First-principles data

Within r2SCAN, AlB$_{4}$N$_{5}$ (space group No. 82) (pressurized to 4 GPa) is found to have a calculated band-gap energy of 4.52 eV.

rhombohedral Bi was studied in PBEsol, where its electronic DOS in a window of about ±0.2 eV centered on the Fermi energy equals 0.114 states/eV per atom, its G$_{Hill}$ equals 14.59 GPa, its VRH-averaged elastic modulus E equals 38.93 GPa, its elastic tensor component C$_{11}$ equals 77.07 GPa, its elastic tensor component C$_{12}$ equals 30.34 GPa and its elastic tensor component C$_{13}$ equals 27.30 GPa. As measured, it has a shear modulus of 12 GPa, a Young's modulus of 31.7 GPa (298 K), a C11 of 63.4 GPa (at 290 K, by ultrasonic pulse echo overlap, on a single crystal), a C12 of 24.42 GPa (295 K, quoted from Pace et al.) and a C13 of 25.4 GPa (4.2 K, ultrasonic pulse echo).

Within r2SCAN, Rb$_{2}$KTcO$_{4}$ (space group No. 82) (pressurized to 5 GPa) is found to have a lattice parameter a of 6.303 Å, a length of lattice vector c of 7.135 Å, a volumetric mass density of 4.358 g/cm^3, a ⟨d$_{NN}$⟩ of 2.127 Å, a d$_{min}$(Rb–first shell) of 2.676 Å and a longest Rb–X distance (X = first-shell neighbor) of 2.793 Å.

K$_{2}$FeGeTe$_{4}$ (space group No. 121) (-0.5% axial strain in the [001] direction) was studied in mTASK, where its net magnetic moment μ equals 0.50 μB/atom.